Calculated properties

Compound; Symmetry; Case; experimental value; Theory; Volume per atom [Å^3/atom]
Bi2Sb2Se3Te3; R3m; -; -; PBE+D3(BJ); 30
MgO; P4/mmm; -; MgO (Fm-3m): volume 9.34 Å³/atom (diffraction); DFT (LDA); 15
La2CoSnO6; P4/mmm; at 6 GPa; -; DFT-PBEsol; 12
Mg4GaSb; R-3m; -; -; PET-MAD-S 1.6 (machine-learned potential); 24
Cu2MnPbS4; I-42m; -; -; DFT-PBE; 22
Cd2ZnS2Se; P3m1; +1.2% uniaxial strain along [11-20]; -; DFT-PBE; 25
CaCdO2; P4/mmm; -; -; DFT-PBE; 15
Nb2Cr2CN; P4mm; -0.75% biaxial strain in the (001) plane; -; DFT (LDA); 11